First-principles data

| formula | space group | case | functional | remark | ω$_{max}$(Γ) [cm-1] | lab value |
|---|---|---|---|---|---|---|
| B2 TiCo | - | - | GGA-PBEsol | without LO-TO splitting | 238 | - |
| WC-type molybdenum phosphide | - | -2.4% biaxial strain in the (0001) plane | GGA-PBEsol | without LO-TO splitting | 432 | unstrained MoP (P-6m2): highest zone-centre phonon = 409 cm⁻¹ (single crystal, Raman at room temperature) |
| MgKAs | P4/nmm, tetragonal | -1.5% biaxial strain in the (100) plane | GGA-PBE | without LO-TO splitting | 293 | - |
| GaFe | Pm-3m, cubic | - | MACE-MPA-0 (machine-learned potential) | without LO-TO splitting | 224 | - |